[PBEsol] Li₃BrICl (space group Cc, monoclinic), biaxial ε∥ = -0.75%, (100) plane: volume = 24.9 Å³ per atom
[LDA] scandium aluminum telluride ScAlTe₃ (space group P2₁/m, monoclinic): volume = 30.6 Å³ per atom
[TM] bcc W, uniaxial [111] strain of +0.5%: volume = 15.9 Å³ per atom; vs expt.: unstrained W (Im-3m): volume 15.85 Å³/atom (diffraction)
[PBEsol] L12 TiPd₃ (space group Pm3̄m, cubic), uniaxial [111] strain of -1.5%: volume = 14.4 Å³ per atom; vs expt.: unstrained TiPd3 (Pm-3m): volume 13.94 Å³/atom (diffraction)